Calculated properties

formula & symmetry & system & theory & remark & result & observed \\
\hline
NaFeP & P4/nmm, tetragonal & - & GGA-PBEsol & - & bulk modulus K 57 GPa & - \\
Ca2CoNi3 & C2/m, monoclinic & - & HSE06 hybrid DFT & doubtful: the cell isn't fully relaxed & mean atomic volume 17.2 Å3/atom & - \\
CsCl-type lead sulfide & - & - & mBEEF & - & mean atomic volume 24.2 Å3/atom & PbS (Fm-3m): volume = 25.98 Å³/atom (200 K, diffraction) \\
PtRu8 & I4/mmm & - & GGA-PBEsol & - & E_f 0.07 eV/atom & - \\
Mo2Co5Rh & Amm2, orthorhombic & - & MS-PBEl & - & mean density of states in a window of roughly ±0.2 eV centred on EF 0.670 states/eV per atom; near-EF spin polarization 21.23 %; maximum site-projected spin moment 0.856 μB & - \\
Ba3CaRh2O8 & P-3m1, trigonal & - & GGA-PBEsol & - & net magnetization 0.11 μ_B/atom & - \\
CsYCdCl6 & P312, trigonal & - & MACE-MPA-0 (machine-learned potential) & - & GH 4.83 GPa; Young's modulus (Voigt–Reuss–Hill average) 12.38 GPa; elastic stiffness constant C11 22.56 GPa; elastic stiffness constant C12 9.38 GPa; elastic stiffness constant C13 4.78 GPa; elastic stiffness constant C33 10.39 GPa & - \\
alpha-niobium dioxide & - & +1% biaxial strain parallel to (001) & MACE-MPA-0 (machine-learned potential) & - & mean atomic volume 12.4 Å3/atom & unstrained NbO2 (I41/a): volume = 11.59 Å³/atom (diffraction) \\
Nb3W7 & C2/m, monoclinic & - & r2SCAN meta-GGA & - & ⟨d⟩ from the W site to its 8 NNs 2.775 Å & - \\
Fe2ZnAl & I4/mmm, tetragonal & magnetic ordering: ferromagnetic & GGA-PBEsol & - & mean atomic volume 12.1 Å3/atom & - \\
Pd2AuIn & P4/mmm, tetragonal & - & DFT-LDA & - & mean atomic volume 15.8 Å3/atom & - \\
CuHg2AlTe4 & Pmn21, orthorhombic & -1% axial strain in the [100] direction & r2SCAN meta-GGA & - & mean atomic volume 31.1 Å3/atom & - \\
TiMoSn2S8 & P2/m, monoclinic & - & BEEF-vdW & - & mean density of states in a window of roughly ±0.4 eV centred on EF 0.404 states/eV per atom & - \\
Pd5NiGe4 & Pm, monoclinic & -1.5% axial strain in the [100] direction & DFT-LDA & - & mean density of states in a window of roughly ±0.2 eV centred on EF 0.201 states/eV per atom & - \\
Sn2MoSe2Te4 & P3m1 & - & PBEsol+DMFT & - & maximum PM-phase persistent d-shell moment 0.016 μB; largest instantaneous d-shell magnetic moment 1.839 μB; quasiparticle mass renormalization 1.015 & - \\
Co2NiSi2 & R3m, rhombohedral & - & r2SCAN meta-GGA & - & elastic stiffness constant C33 323.5 GPa; elastic stiffness constant C44 82.35 GPa; VRH Poisson's ratio 0.328; vL (polycrystal) 6.817 km/s; isotropic aggregate VS 3.451 km/s; θD^el 525.2 K & - \\
μ-Nb6Co7 & R-3m, rhombohedral & - & r2SCAN+SOC & - & net magnetization 0.79 μ_B/atom & - \\
HfZrTi2V2Ru2 & P-4m2, tetragonal & - & r2SCAN meta-GGA & not the ground state; doubtful & elastic stiffness constant C44 65.88 GPa; VRH Poisson's ratio 0.295; vL (polycrystal) 5.501 km/s; isotropic aggregate VS 2.965 km/s; θD^el 386.9 K & - \\
K4PdP2 & R-3m, rhombohedral & - & r2SCAN meta-GGA & - & E_f -0.38 eV/atom & - \\
hafnium titanate (HfTiO4) & P-421m, tetragonal & -0.8% biaxial strain parallel to (001) & GGA-PBEsol & without LO-TO splitting & ω_max(Γ) 816 1/cm & - \\
NbMoRuCo & F-43m, cubic & - & MN15-L & - & mean density of states in a window of roughly ±0.2 eV centred on EF 0.976 states/eV per atom; Fermi velocity averaged over the Fermi surface 3.013 10⁵ m/s; near-EF spin polarization -2.40 %; maximum site-projected spin moment 2.238 μB & - \\
Pu4YCo3 & I4/mcm, tetragonal & - & r2SCAN meta-GGA & doubtful & mean density of states in a window of roughly ±0.4 eV centred on EF 1.506 states/eV per atom; near-EF spin polarization 64.59 %; GH 15.86 GPa; Young's modulus (Voigt–Reuss–Hill average) 43.70 GPa; elastic stiffness constant C11 95.73 GPa; elastic stiffness constant C12 67.50 GPa & - \\
Zn6Hg2S6TeSe & Imm2, orthorhombic & -0.8% biaxial strain parallel to (001) & GGA-PBEsol & - & mean atomic volume 22.0 Å3/atom & - \\
Pt3Te2 & Cmcm, orthorhombic & - & BEEF-vdW & - & mean density of states in a window of roughly ±0.2 eV centred on EF 0.597 states/eV per atom & - \\